DFT results

When Al7Cu8MnO16 in C2/m is calculated with B3LYP, the V/N is 10.4 Å³/atom.
When Cu4Hf3Si2 in P-62m is calculated with DFT (r2SCAN), the V/N is 14.9 Å³/atom.
When C9Zr10 in C2/c is calculated with DFT (r2SCAN), the V/N is 13.8 Å³/atom.
When Cu6GeZn2 in P-1 is calculated with DFT (r2SCAN), the V/N is 12.3 Å³/atom.
We ran hybrid DFT (HSE06) on Ca2CuZn2P3 in P63/mmc and found that its V/N is 19.0 Å³/atom. Measurements on it find a volume of 19.04 Å³/atom (diffraction).
When PbPd16Si15 in Cm is calculated with DFT (r2SCAN), the V/N is 15.2 Å³/atom.
When AgAl3Zr12 in P4/mmm is calculated with DFT (r2SCAN), the V/N is 21.0 Å³/atom.
We ran optB88-vdW on I6MnSn2 in P-31m and found that its V/N is 39.2 Å³/atom.